Simulation summary

PET-MAD-S 1.6 (machine-learned potential) gives Pb6SeTe5 in P2/m a formation enthalpy of -0.55 eV/atom.
r2SCAN meta-GGA predicts that ordered Ta0.75Nb0.25Ru in I4/mmm has a mean density of states in a window of roughly ±0.2 eV centred on E_F of 0.802 states/eV per atom.
GW (G0W0 from PBE) predicts that K3ClI2 in P-3m1 has a computed bandgap energy of 6.03 eV.
rev-vdW-DF2 predicts that WVS2Se2 in P3m1 (-1.2% biaxial strain in the (0001) plane) has a computed bandgap energy of 0.00 eV.
GGA-PBE gives BeZnSe2 in P3m1 (shear strain of +3% between the [0001] and [11-20] directions) a lowest optical phonon frequency at Γ (imaginary shown as negative) of 72.11 cm-1.
GGA-PBEsol gives zinc blende cadmium sulphide (biaxially strained by -3% in the (001) plane) a ΔE vs. the undeformed cell of 7.496 meV/atom and a mean in-plane stress (negative in compression) of -1.584 GPa.
HSE06 hybrid DFT gives ordered GaP0.75As0.25 in Cm a computed bandgap energy of 2.06 eV. In the lab, GaP0.75As0.25 (alloy, F-43m) shows a band gap of 2.12 eV (300 K, indirect, single-crystal epitaxial film, optical measurement).
GGA-PBE gives Al3SbAs2 in P3m1 (remark: without LO-TO splitting) a top zone-centre optical mode of 358 cm-1.
GGA-PBEsol predicts that CsCl-type nickel monoaluminide has a mean density of states in a window of roughly ±0.2 eV centred on E_F of 0.410 states/eV per atom, a G_H of 79.47 GPa, a VRH Young's modulus of 206.9 GPa, an elastic stiffness constant C11 of 225.1 GPa, an elastic stiffness constant C12 of 148.2 GPa and an elastic stiffness constant C44 of 128.6 GPa. Experiment gives it a shear modulus of 71.5 GPa (B2, 298 K), a Young's modulus of 188 GPa, a C11 of 212 GPa (B2, single crystal, 298 K), a C12 of 143 GPa (B2, single crystal, 298 K) and a C44 of 112 GPa (B2, single crystal, 298 K).
r2SCAN meta-GGA gives Rb2Mn2O3 in I213 a max. atomic spin moment m_s of 4.280 Bohr magnetons.
HSE06@PBE predicts that ordered In0.5Ga0.5Se in P3m1 has a computed smallest direct gap of 1.176 eV.
HSE06@PBE gives a two-dimensional structure of BiSbTe3 (uniaxial strain of +0.75% in the sheet plane, transverse to the shortest primitive vector) a computed bandgap energy of 1.16 eV.
rev-vdW-DF2 predicts that RuNbSe4 in P-6m2 has a cell volume per atom of 20.9 Å^3/atom.
PBE+U predicts that Sr5V2Cr3O14 in P1 has a computed gap between occupied and unoccupied bands at the sampled k-points (may overestimate the band gap, reported as 0 below 0.1 eV) of 0.98 eV.
PBE+D3(BJ) gives trigonal tellurium in P3221 a lowest optical phonon frequency at Γ (imaginary shown as negative) of 81.12 cm-1.
r2SCAN meta-GGA predicts that Ru3Ga4 in C2/m (+1% biaxial strain parallel to (100), zero out-of-plane strain) has a mean density of states in a window of roughly ±0.2 eV centred on E_F of 0.718 states/eV per atom.
GGA-PBEsol predicts that TaNb2Se6 in C2/m (+3% biaxial strain parallel to (001), zero out-of-plane strain) has a computed bandgap energy of 0.00 eV.
DFT-LDA gives Sn4Si4C5Ge3 in P3m1 a cell volume per atom of 16.4 Å^3/atom.
r²SCAN+D3(BJ) gives Mo3ReS8 in Imm2 (+2% biaxial strain in the (010) plane, other dimensions held) a mean nearest-neighbour distance of 2.399 Å, a shortest Mo–X distance (X in the first shell) of 2.398 Å and a maximum distance from Mo to its first-shell neighbors of 2.448 Å.
GGA-PBEsol gives ScInAl2O6 in P-3m1 (under an applied pressure of 6 GPa) an a of 3.210 Å, a c-axis length of 11.59 Å, a density of 4.974 g/cc, a mean nearest-neighbour distance of 1.906 Å, a shortest In–X distance (X in the first shell) of 2.152 Å and a maximum distance from In to its first-shell neighbors of 2.152 Å.
rev-vdW-DF2 predicts that SnGe6C in P3m1 (+1% [0001] uniaxial strain) has a mean density of states in a window of roughly ±0.2 eV centred on E_F of 0.059 states/eV per atom.
r2SCAN meta-GGA predicts that Al2NP in P3m1 (+6.75% shear strain between [0001] and [1-100]) has a mean nearest-neighbour distance of 2.017 Å, a shortest P–X distance (X in the first shell) of 2.233 Å and a maximum distance from P to its first-shell neighbors of 2.360 Å.
GGA-PBEsol predicts that InAl2Sb3 in P3m1 (+1% [0001] uniaxial strain) has an a of 4.436 Å, a c-axis length of 10.98 Å, a density of 4.740 g/cc, a mean nearest-neighbour distance of 2.699 Å, a shortest Sb–X distance (X in the first shell) of 2.671 Å and a maximum distance from Sb to its first-shell neighbors of 2.828 Å.
PET-OMat-S (machine-learned potential) predicts that MgGeN2 (magnesium germanium nitride) in Ima2 has a cell volume per atom of 13.8 Å^3/atom.